Pt2Al3 (P-3m1), +1.5% shear strain between [0001] and [1-100]
functional: MEAM (force field)
strain energy: 0.045 meV atom⁻¹
tangential stress: 0.067 GPa

cubic Al3GaN4 (#215)
functional: HSE06@PBE
theoretical band gap: 4.68 eV
observed: Al0.75Ga0.25N (alloy, wurtzite, P63mc): band gap = 5.25 eV (film, 300 K, deep-UV photoluminescence)

LaYRu2CSi2 (Cm)
functional: GGA-PBEsol
formation energy per atom: -0.76 eV atom⁻¹

monoclinic CoO6RuSr2 (#12)
functional: GGA-PBEsol
volume: 11.2 Å³/atom

rhombohedral Al2As5BGa2 (#160), [0001] axis strained uniaxially by -2.4%
functional: HSE
unit-cell parameter a: 3.914 angstrom
unit-cell edge length c: 46.84 angstrom
ρ_calc: 4.639 g/cm3
average nearest-neighbor distance: 2.326 angstrom
d_min(As–first shell): 2.043 angstrom
longest center-to-vertex distance in the As coordination polyhedron: 2.427 angstrom

MgAlInGeO6 (R3)
functional: GGA-PBEsol
remark: doubtful
orientationally averaged effective hole mass (harmonic average): 1.855 m_e

hexagonal MoReS4 (#187)
functional: rev-vdW-DF2
ρ_calc: 6.429 g/cm3
average nearest-neighbor distance: 2.408 angstrom
unit-cell parameter a: 3.175 angstrom
unit-cell edge length c: 12.15 angstrom
mean distance d_avg of the 3 nearest atoms from the S site: 2.408 angstrom

orthorhombic MoTaW5 (#42), -3% (001) biaxial strain
functional: GGA-PBEsol
volume: 15.3 Å³/atom